First-principles data

Q: What does DFT-LDA give for Ag1 C1 Zr2 (P6$_{3}$/mmc) (biaxially strained by +0.5% in the (0001) plane)?
A: The density of states within about 0.2 eV of the Fermi level is 0.840 states/eV per atom.

Q: What does WC give for Heusler VMn2Al (Fm-3m) (remark: doubtful)?
A: The density of states within about 0.2 eV of the Fermi level is 0.714 states/eV per atom, the mean Fermi velocity is 2.237 10⁵ m/s, the spin polarisation near the Fermi level is -91.05 % and the largest spin moment on one atom is 1.298 μB.
Experiment gives VMn2Al (Fm-3m) an ordered moment of 1.5 μB (for Mn, give or take 0.3, by neutron diffraction).

Task: estimate the DFT (PBE) result for Ti2Ni2GeSi3 (Pm) (+2% biaxial strain in the (001) plane).
Answer: density of states within about 0.2 eV of the Fermi level 0.650 states/eV per atom, energy relative to the unstrained cell 6.560 meV/atom and mean in-plane stress, positive in tension 3.607 GPa

Task: estimate the DFT (PBEsol) result for RhRu2Ag (P3m1) (on the lattice of RhCo2Ag).
Answer: density of states within about 0.2 eV of the Fermi level 0.986 states/eV per atom and mean Fermi velocity 3.949 10⁵ m/s